crystal & space group & case & theory & remark & result & experiment \\
\hline
SiGe & P4̄m2, tetragonal & (100) plane strained biaxially by +1% & GFN1-xTB (tight binding) & - & strain energy Es 2.103 meV/atom; avg. in-plane stress (+ = tension) 1.437 GPa & - \\
Cu₃PTe₄ & P4̄3m, cubic & - & SCAN & doubtful: it includes the strain energy of another functional's geometry & formation energy per atom 0.00 eV/atom & - \\
TaHf₂Cu₆As₆ & P3̄1m, trigonal & - & r²SCAN & - & unit-cell parameter a 6.727 Å; unit cell dimension c 6.379 Å; mass per unit volume 9.091 g/cm^3; mean nearest-neighbour (NN) spacing 2.455 Å; distance from arsenic to the closest atom in its first coordination shell 2.390 Å; largest As–ligand distance in the first coordination shell 2.730 Å & - \\
Fe₆CoW & Fmmm, orthorhombic & - & EAM (force field) & doubtful: it relaxed to a cell whose proportions differ from the given one's by over 8% & mean atomic volume 11.9 Å³ per atom & - \\
C₆H₉N₅Pd & P1̄, triclinic & at 4 GPa & r2SCAN+D3(BJ) & doubtful & hole effective mass (harmonic mean over directions) 2.493 m_0 & - \\
AgYF4 & P4/mmm & - & vdW-DF-C09 & - & effective mass of electrons 0.54 m_0 & - \\
Ta4SnC2Se & P-6m2 & +3% uniaxial strain along [1-100] & v2-sregTM & - & density of electronic states g(E) within roughly 0.2 eV on either side of the Fermi level 0.351 states/eV per atom & - \\
Hf2NbMo3 & R-3m & - & HSE06 & - & lowest Γ-point phonon frequency excluding acoustic modes (imaginary reported as negative) 139.9 cm-1 & - \\
Ni₃PdTi₂HfP₄ & Pm, monoclinic & (001) plane strained biaxially by -1% & optB88-vdW & - & density of electronic states g(E) within roughly 0.4 eV on either side of the Fermi level 0.373 states/eV per atom & - \\
Ti4AlC2Se & P-6m2 & - & LDA & - & mean atomic volume 13.0 Å³ per atom & - \\
HfCrF₆ & R3̄, rhombohedral & - & MACE-MPA-0 (machine-learned potential) & - & lowest Γ-point phonon frequency excluding acoustic modes (imaginary reported as negative) 18.89 cm-1 & - \\
Cl & I4/mmm, tetragonal & - & LDA & - & mean atomic volume 20.8 Å³ per atom & Cl (Cmce): volume = 28.35 Å³/atom (100 K, diffraction) \\
YBa₂SrTe₄ & P2/m, monoclinic & - & r²SCAN & - & bulk modulus 39 GPa & - \\
SrBaZrVO6 & F-43m & - & PET-OMat-S (machine-learned potential) & - & lowest Γ-point phonon frequency excluding acoustic modes (imaginary reported as negative) -42.15 cm-1 & - \\
Ag4In4Se5S3 & P1 & +1% biaxial strain in the (001) plane & r²SCAN & - & calculated band gap 0.67 eV & - \\
CaBaF₂ & R3̄m, rhombohedral & - & MS2 & doubtful: it includes the strain energy of another functional's geometry & formation energy per atom -2.84 eV/atom & - \\
Ga₇InSe₇S & P3m1, trigonal & (0001) plane strained biaxially by +3% & rev-vdW-DF2 & doubtful: the gap is so narrow that the bands may be crossed or inverted & calculated minimum vertical band gap 0.150 eV & - \\
rhombohedral AlLaO₃ & - & - & LAK & - & effective mass of electrons 0.71 m_0 & - \\
EuZnSbF & P4/nmm & +2.25% shear strain between [001] and [100] & v2-sregTM & - & calculated band gap 0.00 eV & - \\
V₂WTaGeSi & Pm, monoclinic & - & PET-OMat-S (machine-learned potential) & - & lowest Γ-point phonon frequency excluding acoustic modes (imaginary reported as negative) 76.74 cm-1 & - \\
Nb₂CoLaO₇Cl & P4/mmm, tetragonal & - & HSE06 & - & maximum spin magnetic moment on a single atom 2.717 μ_B & ordered moment = 3.5 μB (for Co, neutron powder diffraction) \\
Cd₂CaP₂ & P3̄m1, trigonal & (0001) plane strained biaxially by -1% & PET-MAD-S 1.6 (machine-learned potential) & - & strain energy Es 1.940 meV/atom; avg. in-plane stress (+ = tension) -1.406 GPa & - \\
Ge₇C & Pmm2, orthorhombic & (010) plane strained biaxially by +1% & GFN1-xTB (tight binding) & - & density of electronic states g(E) within roughly 0.2 eV on either side of the Fermi level 0.065 states/eV per atom; strain energy Es 1.760 meV/atom; avg. in-plane stress (+ = tension) 1.312 GPa & - \\
YbIn2O4 & C2/m & +1.5% shear strain between [0001] and [1-100] & HSE06 & 4f levels left out & calculated band gap 1.91 eV & - \\
B₂Cl₃I₃ & P6̄, hexagonal & - & mBEEF & doubtful & hole effective mass (harmonic mean over directions) 2.797 m_0 & - \\
C₈H₆N₂O₂Se₄ & P1̄, triclinic & (100) plane strained biaxially by +1.6% & rVV10 & doubtful & effective mass of electrons 0.71 m_0 & - \\
Cd₂Co₂AuRhTa₂ & P4̄m2, tetragonal & - & PBEsol & - & calculated band gap 0.00 eV & - \\
hexagonal FeGe & - & [0001] axis strained uniaxially by -1.5% & r²SCAN & - & average strain perpendicular to the loading direction 0.230 % & - \\
WBa₃O₆ & Fm3̄m, cubic & at 15 GPa & r²SCAN & - & mean atomic volume 15.6 Å³ per atom & - \\
MoNbO₅ & P4/n, tetragonal & in the VMoO₅ lattice & AM05 & - & density of electronic states g(E) within roughly 0.4 eV on either side of the Fermi level 0.358 states/eV per atom & - \\
Gd2Au2In & P4/mbm & - & HSE06 & - & formation energy per atom -0.81 eV/atom & - \\
InSc₃O₆ & R3, rhombohedral & - & TM & - & median of the optical transition energies 7.761 eV & - \\